Simulation summary

## Nb2Ag (Fmmm), on the lattice of Mo2Ag
r2SCAN+rVV10 results
density of states within about 0.2 eV of the Fermi level: 0.585 states/eV per atom
mean Fermi velocity: 5.330 10⁵ m/s

## Cu1 Mo1 Ti6 (Pmmm, No. 47)
PBEsol results
remark: doubtful: it relaxed to a cell whose proportions differ from the given one's by over 8%
density of states within about 0.4 eV of the Fermi level: 1.310 states/eV per atom
energy relative to the I4/mmm order: -0.705 meV/atom

## La1 O3 Y1 (P-6m2, No. 187), -1.6% isotropic strain within the (0001) plane
LDA results
calculated smallest direct gap: 1.934 eV

## AlB2-type ZrB<sub>2</sub> (P6/mmm, No. 191), [0001] axis strained uniaxially by -2%
LDA results
volume: 10 Å³/atom
experiment: unstrained ZrB2 (P6/mmm): volume 10.18 Å³/atom (diffraction)

## Ag8 Al2 P1 (C2/m, No. 12)
PET-OMat-S (machine-learned potential) results
volume: 18 Å³/atom

## Ag4 Co1 (Ibam, No. 72), +1.5% uniaxial deformation along [100], cell otherwise fixed
HSE06 results
net moment: 0.4 μB/atom

## SmScSi (I4/mmm), on the lattice of LuScSi
PBEsol results
density of states within about 0.2 eV of the Fermi level: 3.798 states/eV per atom
spin polarisation near the Fermi level: 89.51 %
largest spin moment on one atom: 5.454 μB

## Bi1 Th1 (R-3m, No. 166), [0001] axis strained uniaxially by -1%
LDA results
density of states within about 0.2 eV of the Fermi level: 1.113 states/eV per atom
mean Fermi velocity: 5.168 10⁵ m/s

## Fe1 Mn4 Pd1 (Amm2, No. 38)
BLYP results
remark: doubtful
calculated band gap: 0.0 eV

## Ge2 Hf3 Nb3 Si1 (P-62m, No. 189)
rSCAN results
reflectance at 589 nm: 59.35 %
refractive index at 589 nm: 4.084
extinction coefficient at 589 nm: 3.787
refractive index at 193 nm: 1.656
extinction coefficient at 193 nm: 1.952

## Hg1 In4 Te3 (Cmmm, No. 65)
r²SCAN results
density of states within about 0.4 eV of the Fermi level: 0.380 states/eV per atom

## Fe3 Ir1 (P4/mmm, No. 123)
r²SCAN results
density of states within about 0.2 eV of the Fermi level: 0.364 states/eV per atom
mean Fermi velocity: 4.690 10⁵ m/s
spin polarisation near the Fermi level: -19.37 %
shear modulus (Hill average): 103.8 GPa
Young's modulus (Hill average): 268.7 GPa
elastic constant C11: 369.2 GPa

## Bi2 O6 Pb1 Zr1 (R3, No. 146)
MACE-MPA-0+D3(BJ) (machine-learned potential) results
energy of formation: -2.0 eV/atom

## Al5 Co2 Ir1 Ni2 (P2/m, No. 10)
r²SCAN results
energy of formation: -0.7 eV/atom

## Cu2Ni (Cmcm)
PBEsol results
energy of formation: 0.0 eV/atom

## Ge4Se3Te (Pm), -0.8% uniaxial strain along [010]
rev-vdW-DF2 results
calculated smallest direct gap: 0.622 eV